First-principles data

Calculations on NbSi5C6 (No. 156) (biaxially strained by -1.6% in the (0001) plane) with GFN1-xTB (tight binding) yield a density of states within about 0.4 eV of the Fermi level of 0.299 states/eV per atom, an energy relative to the unstrained cell of 8.161 meV/atom and a mean in-plane stress, positive in tension of -7.185 GPa. Calculations on AlB5As6 (No. 38) with DFT-LDA (remark: doubtful) yield a density of states within about 0.4 eV of the Fermi level of 0.062 states/eV per atom. Calculations on Co3Ni2Si10 (cobalt nickel silicide) (No. 71) (biaxially strained by -3% in the (100) plane) with revPBE (remark: doubtful: the k-mesh, or the interpolation on it, may be too coarse) yield a density of states within about 0.4 eV of the Fermi level of 0.213 states/eV per atom. With GGA-PBE, we obtain for HfZr2CN2 (C2) (C2 order with 56% unlike pairs) a density of states within about 0.4 eV of the Fermi level of 0.270 states/eV per atom and an energy relative to the Imm2 order of -1.322 meV/atom. Calculations on W2C (Pbcn) with revTPSS yield a density of states within about 0.4 eV of the Fermi level of 0.475 states/eV per atom and an energy relative to the P-31m structure of -17.94 meV/atom. Calculations on half-Heusler MnPdSb (No. 216) (magnetic moments reversed on every other (111) plane) with AM05 yield a density of states within about 0.4 eV of the Fermi level of 0.535 states/eV per atom and a largest spin moment on one atom of 4.187 μB. Experimentally, MnPdSb (F-43m) has an ordered moment of 3.95 μB (for Mn, XMCD sum rules). Calculations on Ti4S4Se3Te (P3m1) with PBE+D3(BJ) (remark: doubtful) yield a density of states within about 0.4 eV of the Fermi level of 0.522 states/eV per atom. Calculations on NiAs-type CrSb (P63/mmc) (no spin) with SCAN yield a density of states within about 0.4 eV of the Fermi level of 1.236 states/eV per atom.